Computed values

Formula & Space group & Case & Functional & Remark & Result & measured \\
\hline
cubic Cs$_{2}$TeI$_{6}$ & Fm$\bar{3}$m, #225 & point defect Se$_{\mathrm{Te}}$, on 1 of 4 sublattice sites & PET-MAD-S 1.6 (machine-learned potential) & - & energy of substitution 1.12 eV & - \\
monoclinic Sn$_{2}$GeTe$_{3}$ & C2/m, #12 & - & PET-OMat-S (machine-learned potential) & - & volume 30.8 Å^3/atom & - \\
cobalt copper silicide (CoCuSi$_{2}$) & - & film with its surfaces parallel to the (010) planes, ~11 Å thick, indexed on the ordered crystal's axes, outermost Cu replaced by Ag & r2SCAN & - & workfunction 3.54 eV & - \\
(11$\bar{2}$0) trigonal Ga$_{3}$P$_{2}$As surface & P3m1, #156 & 5.8 Å slab & PBEsol & - & avg. NN distance r$_{NN}$ 2.355 Å; z$_{max}$ − z$_{min}$ of the slab's atomic positions 4.530 Å; smallest interatomic separation 2.319 Å & - \\
Zr3Co2Ni2Si5 & Pmm2 & - & PBE & doubtful: the average over energy may be far from the value at the Fermi level itself, and can even change the other way & average DOS within approximately ±0.4 eV of the Fermi level 0.388 states/eV per atom & - \\
cubic ordered GaSb$_{0.75}$P$_{0.25}$ & P$\bar{4}$3m, #215 & point defect Pb$_{\mathrm{Ga}}$, on 1 of 16 sublattice sites & LDA & - & average DOS within approximately ±0.4 eV of the Fermi level 0.126 states/eV per atom & - \\
monoclinic ordered Ge$_{1.5}$Si$_{1.5}$N$_{4}$ & Pm, #6 & point defect V$_{\mathrm{Si}}$ (q = 0) (site 1 of 3), 28-atom supercell, referenced to the pure elements & PBE & - & E$_{form}$ 11.06 eV & - \\
trigonal iron iodide (FeI$_{2}$) & P$\bar{3}$m1, #164 & point defect Ag$_{\mathrm{Fe}}$, on 1 of 8 sublattice sites & PET-OMat-S (machine-learned potential) & doubtful: it includes the strain energy of another functional's geometry & energy of substitution -0.38 eV & - \\
rhombohedral In$_{4}$GaP$_{2}$As$_{3}$ & R3m, #160 & point defect Te$_{\mathrm{P}}$ (next to 4 In), Te doping level: 25% & PBEsol & - & cell length a 4.242 Å; c-axis lattice parameter 52.62 Å; ⟨d⟩ from the doped site to its 4 NNs 2.896 Å; ΔV/V (per-atom volumes) 5.044 % & - \\
(110) zinc-blende ZnS surface & F$\bar{4}$3m, #216 & 13.3 Å slab & PBE0@PBE & - & EA 2.95 eV & electron affinity 3.8 eV ((110) face, photoemission ionisation energy minus band gap) \\
orthorhombic ZnGeN2 & Pna21 & (100) surface, 11.0 Å film & PBE & - & surface energy 1.56 J/m2 & - \\
orthorhombic calcium titanium oxide (CaTi$_{2}$O$_{5}$) & Pmmn, #59 & (010) surface, 5.9 Å slab & PBE & - & EA 3.45 eV & - \\
(0001) rhombohedral Li-Sn compound Li$_{5}$Sn$_{2}$ surface & R$\bar{3}$m, #166 & 19.8 Å slab & PBE & - & average DOS within approximately ±0.2 eV of the Fermi level 0.356 states/eV per atom & - \\
(010) monoclinic ordered Sn$_{0.5}$Ge$_{0.5}$ surface & P2$_{1}$/m, #11 & 4.4 Å layer with hydrogen surface passivation & LDA & - & EA 3.55 eV & - \\
triclinic indium gallium aluminum nitride (In$_{3}$GaAl$_{2}$N$_{6}$) & P1, #1 & point defect C$_{\mathrm{N}}$ (site 2 of 6), on 1 of 12 sublattice sites & AM05 & doubtful: it includes the strain energy of another functional's geometry & energy of substitution 3.92 eV & - \\
trigonal gallium aluminum arsenide (GaAl$_{2}$As$_{3}$) & P3m1, #156 & (11$\bar{2}$0) surface, 6.0 Å slab & HSE06@PBE & - & theoretical smallest valence-to-conduction band gap at the same k-point 1.113 eV & - \\
InSc2N3 & P-3m1 & - & PBE & - & theoretical energy gap 1.05 eV & - \\
Cu & - & film with its surfaces parallel to the (110) planes, t ≈ 8 Å, outermost Cu atoms replaced with Pd & PBEsol & - & avg. NN distance r$_{NN}$ 2.521 Å; distance between the outermost atomic planes 6.441 Å; d$_{NN}$ between a substituted site and the rest of the film 2.568 Å & - \\
In2GaAlAs4 & Cm & (010) surface, 4.2 Å film & HSE06@PBE & - & theoretical smallest valence-to-conduction band gap at the same k-point 2.405 eV & - \\
phenacite-type Ge$_{3}$N$_{4}$ & - & point defect S$_{\mathrm{N}}$ (site 1 of 2), on 1 of 16 sublattice sites & LAK & doubtful: it includes the strain energy of another functional's geometry & energy of substitution 2.93 eV & - \\
(110) C1b MnPtSb surface & - & 4.3 Å slab & PBE & doubtful: it includes the strain energy of another functional's geometry & surface energy 0.99 J/m2 & - \\
trigonal indium gallium aluminum oxide (In$_{2}$GaAlO$_{4}$) & P$\bar{3}$m1, #164 & - & PBEsol & - & cell length a 2.946 Å; c-axis lattice parameter 12.98 Å & - \\
cubic Hg$_{3}$SI & Pm$\bar{3}$m, #221 & - & PBE & - & B$_{0}$ 27 GPa & - \\
Hf3ZrSSe7 & Cm & sheet, 2 layers & HSE06@PBE & - & EA 4.74 eV & - \\